{"compound": "HfCo2", "space_group": "Fd-3m", "method": "GGA-PBEsol", "remark": "doubtful", "net magnetic moment μ [Bohr magnetons per atom]": 0.14}
{"compound": "CsCoGeO4", "space_group": "Pna2_1, #33", "method": "r²SCAN", "net magnetic moment μ [Bohr magnetons per atom]": 0.00}
{"compound": "FePb2TaO6", "space_group": "Pmma, #51", "method": "LDA", "remark": "not the ground state", "net magnetic moment μ [Bohr magnetons per atom]": 0.43}
{"compound": "double perovskite SFWO", "method": "PBE+U", "net magnetic moment μ [Bohr magnetons per atom]": 0.00}
{"compound": "CoPd2Ni", "space_group": "P4/mmm, #123", "system": "ε_biax = +1.5% in the (110) plane", "method": "GGA-PBE", "net magnetic moment μ [Bohr magnetons per atom]": 0.84}
{"compound": "LiNiBO3", "space_group": "Cc", "method": "r²SCAN", "net magnetic moment μ [Bohr magnetons per atom]": 0.33}
{"compound": "LiCr4Co3O12", "space_group": "Im-3, #204", "method": "PBE+U", "net magnetic moment μ [Bohr magnetons per atom]": 0.20}
{"compound": "Cs2TlVF6", "space_group": "R-3m, #166", "method": "PBE+U", "net magnetic moment μ [Bohr magnetons per atom]": 0.20}
{"compound": "TiSn", "space_group": "P-3m1", "method": "r²SCAN+rVV10", "net magnetic moment μ [Bohr magnetons per atom]": 0.64}
{"compound": "Li6V7O14", "space_group": "P-1, #2", "method": "PBE+U", "net magnetic moment μ [Bohr magnetons per atom]": 0.04}
{"compound": "VSSe", "system": "sheet, -0.5% biaxial strain in its plane", "method": "HSE", "net magnetic moment μ [Bohr magnetons per atom]": 0.33}
{"compound": "IrNi2Au", "space_group": "Pmmm, #47", "system": "P = 1.5 GPa", "method": "GGA-PBE", "remark": "doubtful", "net magnetic moment μ [Bohr magnetons per atom]": 0.22}
{"compound": "HfMnO2S2", "space_group": "Cmmm, #65", "system": "P = 16 GPa", "method": "GGA-PBE", "net magnetic moment μ [Bohr magnetons per atom]": 0.49}
{"compound": "CoMnTe2", "space_group": "P-3m1, #164", "method": "GGA-PBE", "net magnetic moment μ [Bohr magnetons per atom]": 0.73}
{"compound": "HgMnS2", "space_group": "Cm, #8", "system": "-2.4% biaxial strain parallel to (001), zero out-of-plane strain", "method": "RPBE", "net magnetic moment μ [Bohr magnetons per atom]": 0.00}
{"compound": "L12 MnPt3", "space_group": "Pm-3m, #221", "system": "P = 1.5 GPa", "method": "GGA-PBE", "net magnetic moment μ [Bohr magnetons per atom]": 1.07, "experiment": "MnPt3 (Cu3Au type, Pm-3m) at ambient pressure: saturation moment per atom 1.01 μB (0 K, ordered state)"}
{"compound": "L10 PdFe", "space_group": "P4/mmm, #123", "method": "LDA", "net magnetic moment μ [Bohr magnetons per atom]": 1.55, "experiment": "PdFe (alloy, Fm-3m): saturation moment per atom 1.685 μB (magnetic induction)"}
{"compound": "Fe2NiB", "space_group": "I-4, #82", "system": "ε_biax = +0.5% in the (001) plane", "method": "GGA-PBEsol", "net magnetic moment μ [Bohr magnetons per atom]": 0.97}
{"compound": "HFeO2", "space_group": "Cmcm", "system": "started as Cmcm", "method": "GGA-PBE", "net magnetic moment μ [Bohr magnetons per atom]": 1.08}
{"compound": "VHfS2Se2", "system": "sheet", "method": "HSE", "net magnetic moment μ [Bohr magnetons per atom]": 0.20}
{"compound": "CaFeOS", "space_group": "Cmc21", "system": "at 4 GPa", "method": "PBE0", "net magnetic moment μ [Bohr magnetons per atom]": 0.00}
{"compound": "sigma-nickel diphosphate", "space_group": "P2_1/c, #14", "system": "ε_biax = -2% in the (001) plane", "method": "GGA-PBEsol", "remark": "not the ground state", "net magnetic moment μ [Bohr magnetons per atom]": 0.36}
{"compound": "HfMn6Sn6", "space_group": "P6/mmm, #191", "system": "uniaxial strain ε = +1.5% along [0001]", "method": "r²SCAN", "net magnetic moment μ [Bohr magnetons per atom]": 1.59}
{"compound": "La2MnAlO6", "space_group": "P4/mmm, #123", "method": "GGA-PBE", "net magnetic moment μ [Bohr magnetons per atom]": 0.35}
{"compound": "Co7Pd3", "space_group": "P3m1, #156", "system": "+1% strain along [1-100], no Poisson relaxation", "method": "GGA-PBE", "net magnetic moment μ [Bohr magnetons per atom]": 1.32}
{"compound": "corundum-type chromic oxide", "system": "uniaxial strain ε = -2.25% along [0001]", "method": "GGA-PBEsol", "net magnetic moment μ [Bohr magnetons per atom]": 0.00}
{"compound": "Ca7Ni4Ge13", "space_group": "P4/m, #83", "method": "GGA-PBE", "net magnetic moment μ [Bohr magnetons per atom]": 0.00}
{"compound": "RuRhCo2", "space_group": "P3m1, #156", "system": "ε_biax = -1.5% in the (0001) plane", "method": "PW91", "net magnetic moment μ [Bohr magnetons per atom]": 0.75}
{"compound": "CoAg2Cu2", "space_group": "R3m, #160", "system": "ε_biax = +1.5% in the (0001) plane", "method": "GGA-PBEsol", "net magnetic moment μ [Bohr magnetons per atom]": 0.32}
{"compound": "La2FeAlO6", "space_group": "P4/mmm, #123", "method": "GGA-PBE", "remark": "doubtful", "net magnetic moment μ [Bohr magnetons per atom]": 0.25}
{"compound": "CdTiH3F3", "space_group": "Pmmm, #47", "method": "revPBE", "net magnetic moment μ [Bohr magnetons per atom]": 0.05}
{"compound": "CsFe2Se3", "space_group": "Cmcm", "method": "AM05", "remark": "not the ground state", "net magnetic moment μ [Bohr magnetons per atom]": 0.97}